{"compound": "HgMoO4", "space_group": "C2/c, no. 15", "system": "(100)-plane biaxial strain: -1.2%", "method": "r²SCAN+SOC", "volume [Å³/atom]": 13.6, "experiment": "unstrained HgMoO4 (C2/c): volume 13.58 Å³/atom (diffraction)"}
{"compound": "Ca3InO", "space_group": "Pm-3m, no. 221", "system": "under 2 GPa pressure", "method": "LAK", "volume [Å³/atom]": 22.9}
{"compound": "Zn2Sn2SSe2Te", "space_group": "Pmm2", "method": "hybrid DFT (HSE06)", "formation energy [eV/atom]": -0.34}
{"compound": "Tl3TaS4", "space_group": "I-43m, no. 217", "method": "hybrid DFT (HSE06)", "remark": "without LO-TO splitting", "highest zone-center phonon [cm-1]": 435}